Simulation summary

- Th3N4 (R-3m): HSE06 calculated direct band gap 2.86 eV, calculated band gap with SOC 2.25 eV; vs lab value: band gap 1.7 eV
- Bi2HgSe2Br4 (C2/m): HSE06 calculated direct band gap 2.28 eV
- LiBeB₃N₄ (R3m): PBE calculated direct band gap 3.95 eV
- CsAsF₄ (P2₁): HSE06 calculated direct band gap 6.23 eV